| Crystal | Symmetry | Case | lab value | Theory | Result |
|---|---|---|---|---|---|
| ordered Mg0.5Zn0.5O | P3m1 | - | Mg0.5Zn0.5O (alloy, P63mc): band gap 4.5 eV (film) | HSE06 | computed least direct gap 3.54 eV |
| RbKSi6As6 | Pm | - | - | r2SCAN+rVV10 | bulk modulus 30 GPa |
| rhombohedral Bi2Te3 | R-3m | - | - | strained cells' stresses (r2SCAN+rVV10) | longitudinal modulus, as AMSET was given it 54 GPa |
| LuTaP2 | P6_3/mmc | - | - | r2SCAN, harmonic | lowest optical phonon at Γ (negative if imaginary) by r2SCAN 78 cm⁻¹; highest phonon at Γ without the LO shift by r2SCAN 371 cm⁻¹; lowest phonon among the waves that double the cell (negative if imaginary) by r2SCAN 43 cm⁻¹; most imaginary phonon (negative, or 0 if there is none) by r2SCAN 0 cm⁻¹; top of the phonon spectrum by r2SCAN 371 cm⁻¹; mean phonon frequency by r2SCAN 221 cm⁻¹ |
| VPt3(0001) surface | P6_3/mmc | - | - | r2SCAN | work function 5.30 eV |
| Ti3Ni20P6 | Fm-3m | - | - | PBEsol | bulk modulus 219 GPa |
| MgZn2As2 | P-3m1 | - | - | HSEsol | electronic permittivity 12.15; lowest optical vibration at Γ 80 cm⁻¹; highest vibration at Γ, with the longitudinal shift 279 cm⁻¹ |
| LaSn3P3 | C2/m | - | - | HSE06 | computed band gap 0.00 eV |
| PtSbAs | Pca21 | - | - | r2SCANh | energy of formation -0.59 eV/atom |
| KCaVO4 | P-1 | temperature: 300 | - | r2SCAN | lattice thermal conductivity along c at 300 K by the Boltzmann equation in r2SCAN 0.83 W/(m K) |
| Ta5Be12Bi28 | P3m1 | - | - | r2SCAN | volume 26.7 Å³/atom |
| CsAgCdTeSe | Pnma | temperature: 300 | - | Boltzmann equation in r2SCAN+rVV10 | mean width of the phonons, as a share of their frequency, at 300 K by the Boltzmann equation in r2SCAN 8.36 % |
| Sn2WS2 | P-6m2 | - | - | vdW-DF-cx | density 7.43 g/cm³; states at Fermi level 0.319 per eV per atom |
| Ta2In2CS2 | R-3m | - | - | r2SCAN, from the Fermi surface | mean plasma frequency 5.79 eV |
| Sr3Ca2YAlSn5O18 | P21/m | - | - | HSE06 | density 6.04 g/cm³; energy above competing phases 95 meV/atom |
| AgAl3As2Te2 | P-4m2 | - | - | HSE06 | computed least direct gap 1.64 eV |
| TaNb3C4 | Cmmm | - | - | r2SCAN | energy of formation -0.65 eV/atom |
| Ca4YN3 | R-3m | - | - | r2SCAN | volume 21.4 Å³/atom |
| Na3Cu7O5 | P-62c | - | - | r2SCAN+U | net moment 0.00 μB/atom |
| Si3H4 | I-42d | - | - | HSE06 | computed least direct gap 4.39 eV |
| LiMgAlP2 | I-4 | - | - | r2SCAN | bulk modulus 68 GPa |
| SrY2H4O2 | I4/mmm | - | - | r2SCAN, averaged at 300 K, over all directions | mean hole mass 0.44 mₑ |
| Mg3BiSb5 | I2_12_12_1 | - | - | strained cells' stresses (r2SCAN+rVV10) | longitudinal modulus, as AMSET was given it 51 GPa |
| Ag2ZnSnS4 | I-42m | temperature: 300 | - | Boltzmann equation in PET-MAD, on a structure that the potential relaxed and DFT didn't | share of the lattice thermal conductivity that is tunnelling between modes at 300 K by the Boltzmann equation in a learned potential 10.51 %; share of the heat-carrying phonons' scattering that is by four-phonon collisions at 300 K by the Boltzmann equation in a learned potential 23.1 %; free path beyond which half of the heat is carried at 300 K by the Boltzmann equation in a learned potential 8.2 nm; lattice thermal conductivity along a at 300 K by the Boltzmann equation in a learned potential 1.49 W/(m K); lattice thermal conductivity along b at 300 K by the Boltzmann equation in a learned potential 1.49 W/(m K); lattice thermal conductivity along c at 300 K by the Boltzmann equation in a learned potential 0.99 W/(m K) |